Simulation summary

In3Te (space group Imm2) by r2SCAN+rVV10 -> volume per atom 28.9 Å3/atom
Ca2B5 (space group C2/c) by r²SCAN -> volume per atom 13.1 Å3/atom
Cu2FeO4 (space group I4_1/amd) by r2SCAN+U -> volume per atom 11.0 Å3/atom
CaPt2GeSi (space group P4/nmm) by r²SCAN -> volume per atom 18.1 Å3/atom
VWPt2 (space group Cmmm) by r²SCAN -> volume per atom 14.8 Å3/atom
Ca4Cu3Si (space group Pmm2) by r²SCAN -> volume per atom 24.0 Å3/atom
TaPt9Ga2 (space group P4/mmm) by r²SCAN -> volume per atom 15.2 Å3/atom
Na2Cr2VSe6 (space group C2/m) by r²SCAN -> volume per atom 22.1 Å3/atom
MgRuGa (space group Pmmm) by r²SCAN -> volume per atom 18.2 Å3/atom
UPuFeIr (space group F-43m) by r²SCAN -> volume per atom 17.3 Å3/atom
NaAgInCl6 (space group P312) by r2SCAN+rVV10 -> volume per atom 24.5 Å3/atom
Ru4Al3Si (space group P4/mmm) by r²SCAN -> volume per atom 13.0 Å3/atom
NaSc5Te8 (space group C2/m) by r2SCAN+rVV10 -> volume per atom 30.9 Å3/atom
Ca2ScPt7Ge3 (space group I-4m2) by r²SCAN -> volume per atom 18.2 Å3/atom
Rb3Tl(SeO4)2 (space group P-3m1) by r²SCAN -> volume per atom 19.4 Å3/atom
CsRh(HF2)F4 (space group P-1) by r²SCAN -> volume per atom 15.8 Å3/atom
TiSnTe6 (space group C2/m) by r2SCAN+rVV10 -> volume per atom 31.1 Å3/atom
SrCuSn2Se4 (space group Cmcm) by r2SCAN+rVV10 -> volume per atom 25.1 Å3/atom
Y4CSe (space group C2/c) by r²SCAN -> volume per atom 25.8 Å3/atom
Co4ZnGe6 (space group I-42m) by r²SCAN -> volume per atom 14.4 Å3/atom
C13H22O5 (space group P-1) by r2SCAN+rVV10 -> volume per atom 7.7 Å3/atom
MgSn2As2 (space group R-3m) by r2SCAN+rVV10 -> volume per atom 23.7 Å3/atom
Ca4Sn2N (space group I4_1/amd) by r²SCAN -> volume per atom 24.6 Å3/atom
Pd8Ga2P (space group C2/m) by r²SCAN -> volume per atom 14.8 Å3/atom
Ni3Zn4 (space group P63/m) by r²SCAN -> volume per atom 11.9 Å3/atom
CrTc2O8 (space group C2/m) by r2SCAN+rVV10 -> volume per atom 13.4 Å3/atom
Y4Rh2Ga (space group R-3m) by r²SCAN -> volume per atom 23.3 Å3/atom
TiNbZn (space group P4/nmm) by r²SCAN -> volume per atom 16.5 Å3/atom
Ba4PAt3 (space group Cmmm) by r2SCAN+rVV10 -> volume per atom 43.0 Å3/atom
Pd2BiTe (space group Pbcm) by r²SCAN -> volume per atom 22.2 Å3/atom
Sr2CdNpO6 (space group P21/c) by r2SCAN+U -> volume per atom 14.8 Å3/atom
FeAl (space group P21/m) by r²SCAN -> volume per atom 12.7 Å3/atom; vs experimental value: FeAl (Pm-3m): volume 12.32 Å³/atom (diffraction)